Computed values

Crystal & Space group & System & Method & Calculated band gap [eV] & expt. \\
\hline
ZnSnAsSb & #24 & - & HSE12s & 0.32 & - \\
LuHfNbO6 & P-31c & - & DD-RSH-CAM & 6.35 & - \\
ZnMg3SeS3 & Pmm2 & - & TASK & 4.51 & - \\
ScZr2Al & I4/mmm & - & HISS+SOC & 0.00 & - \\
ordered SnSi₀.₇₅Ge₀.₂₅Se₃ & #1 & - & HSE06 & 1.77 & - \\
VZrCN & #129 & - & HSE06 & 0.00 & - \\
TiPt₃In₂ & #123 & - & HSE06 & 0.00 & - \\
CsIO₃ (caesium iodate) & #160 & - & AM05 & 3.12 & band gap = 4.2 eV (powder) \\
ZrTaRh₂ & #123 & - & HISS & 0.00 & - \\
HfSiC₂ & #186 & pressurized to 2.5 GPa & HSE06 & 1.77 & - \\
BaGa₃Cd & #107 & - & HISS & 0.00 & - \\
KAlSe₂ & #5 & - & DSH & 4.95 & - \\
ordered Sr₀.₅Ca₀.₅PbTe₀.₅Se₁.₅ & #6 & - & LDA & 1.24 & - \\
InVSe₂ & #187 & +0.75% shear deformation between [0001] and [11̄00] & HSE06 & 0.00 & - \\
ordered CaAl₂Se₁.₅S₂.₅ & #1 & - & TPSS & 3.66 & - \\
PtPd₂Cu & #123 & - & HSE06 & 0.00 & - \\
ordered Cd₀.₅Zn₀.₅S₀.₇₅Se₀.₂₅ & #38 & - & PBEsol & 0.99 & - \\
ordered In₀.₈Ga₀.₂As & #160 & - & HISS & 0.61 & In0.8Ga0.2As (alloy, F-43m): band gap = 0.51 eV (film, 300 K, direct, epitaxial single crystal on (100) GaAs, n = 1e17 to 1e18 cm-3, electroreflectance) \\
ZrAgGa & F-43m & - & HSE06 & 0.26 & - \\
KRbLi2I4 & Amm2 & - & PBEsol & 3.76 & - \\
Cs4Ca2Te3S & Cm & - & SCAN & 2.66 & - \\
CsRbTeF₄Br₂ & #119 & - & MS2 & 2.62 & - \\
In₄BN₂Sb₃ & #160 & - & HSE06 & 0.00 & - \\
In3AlNSb3 & Amm2 & +3% shear strain between [010] and [001] & r²SCAN & 0.00 & - \\